{"formula": "LaNiAl11", "sg": "C2/m", "xc": "r²SCAN", "theoretical bandgap [eV]": 0.00}
{"formula": "TiMn3CaSr3O12", "sg": "Pma2", "xc": "HSE", "theoretical bandgap [eV]": 1.91}
{"formula": "Na3OI", "sg": "Pm-3m", "xc": "r²SCAN", "theoretical bandgap [eV]": 2.83}
{"formula": "cubic Yb2O3", "xc": "HSE", "theoretical bandgap [eV]": 4.61, "measured": "band gap 4.9 eV (optical edge)"}